Calculations on Ba3Sc2Cu2O5S2 (space group I4/mmm) (+0.5% biaxial strain in the (110) plane) with DFT-HSE06 yield a calculated minimum direct band gap of 2.991 eV. When unstrained Ba3Sc2Cu2O5S2 (I4/mmm) is measured, the band gap is 3.24 eV (powder, diffuse reflectance). With HSE06+D3, we obtain for C₅H₄N₂O₃Se₂ (space group P-1, triclinic) (P = 3 GPa) a calculated minimum direct band gap of 3.091 eV. Calculations on Al4SnSe8 (space group R3m) with r2SCAN-L yield a calculated minimum direct band gap of 0.302 eV. With TPSS, we obtain for HfS₈Sn₂Zr (space group P2/m, monoclinic) ([100]–[010] shear strain: +6.75%) a calculated minimum direct band gap of 0.846 eV. Calculations on Al₄As₄BP (space group Imm2, orthorhombic) with GW (G₀W₀@r2SCAN) yield a calculated minimum direct band gap of 1.519 eV. Calculations on Ca2GeF8 (space group C2/m) with GLLB-SC yield a calculated minimum direct band gap of 9.606 eV. With MS2, we obtain for MgO₆SrTaY (space group F-43m, cubic) a calculated minimum direct band gap of 3.523 eV. With DFT-HSE06, we obtain for Cd₃MgS₆Zn₂ (space group P3m1, trigonal) (-1% equibiaxial strain in (11-20)) a calculated minimum direct band gap of 2.524 eV, a hole effective mass m_h* harmonically averaged over directions of 0.608 m₀, a total energy per atom referenced to zero strain of 1.603 meV per atom and a mean in-plane stress (negative in compression) of -0.974 GPa. Calculations on Zn3P2O8 (space group P-1) (-0.75% uniaxial strain along [010]) with DFT-HSE06 yield a calculated minimum direct band gap of 5.515 eV, a hole effective mass m_h* harmonically averaged over directions of 1.762 m₀, a total energy per atom referenced to zero strain of 0.155 meV per atom and an axial stress under uniaxial loading (tensile positive) of -0.575 GPa. With DFT-HSE06, we obtain for AgFr₃PRb₂Sb (space group R3m, rhombohedral) (cell parameters taken from Fr₃K₂AgSbP) a calculated minimum direct band gap of 1.715 eV. Calculations on ordered K₀.₅Li₁.₅S (space group R-3m, rhombohedral) with DFT-HSE06 yield a calculated minimum direct band gap of 4.477 eV. With evGW@r2SCAN, we obtain for Br₆C₁₈ (space group Fdd2, orthorhombic) (P = 1.5 GPa) a calculated minimum direct band gap of 2.815 eV. With rVV10, we obtain for C18H8N4O2 (space group C2/m) (+2% uniaxial strain along [100], other dimensions held) a calculated minimum direct band gap of 1.503 eV. With RS-DDH, we obtain for PbS₅SeZn₅ (space group P3m1, trigonal) (cell parameters taken from HgZn₅S₅Se) a calculated minimum direct band gap of 2.364 eV. With r2SCAN+D3(BJ), we obtain for C₁₂H₆N₂O₂S₂ (space group P2₁/c, monoclinic) (P = 6 GPa) a calculated minimum direct band gap of 0.951 eV. With DFT-HSE06, we obtain for Cu4InGaAl2S8 (space group Amm2) (+1% uniaxial strain along [100]) a calculated minimum direct band gap of 1.929 eV. With DFT-HSE06, we obtain for Ag₄Co₃IrTe₈ (space group R-3m, rhombohedral) (remark: doubtful) a calculated minimum direct band gap of 0.834 eV. With r2SCAN+rVV10, we obtain for Ag₂BaGeSe₄ (space group I-42m, tetragonal) a calculated minimum direct band gap of 0.886 eV. Experimentally, Ag2BaGeSe4 (I222) has a band gap of 1.57 eV (298 K, diffuse reflectance). Calculations on FrLi₃S₂ (space group P-3m1, trigonal) with vdW-DF2 yield a calculated minimum direct band gap of 2.570 eV. With B1WC, we obtain for FeP₄Ru (space group P2/m, monoclinic) (+2% biaxial strain parallel to (001), zero out-of-plane strain) a calculated minimum direct band gap of 1.660 eV. Calculations on Cd₆S₃Se₂Te (space group R3m, rhombohedral) with DFT-r2SCAN yield a calculated minimum direct band gap of 0.316 eV. With mTASK, we obtain for Li2O (space group Pnma) a calculated minimum direct band gap of 9.987 eV. Calculations on HfPbS₃ (space group R-3c, rhombohedral) with DFT-PBEsol yield a calculated minimum direct band gap of 1.435 eV. Calculations on H₁₆O₄P₂Sn₆ (space group P-1, triclinic) (+1.5% equibiaxial strain in (100)) with r2SCAN+D3(BJ) yield a calculated minimum direct band gap of 2.797 eV.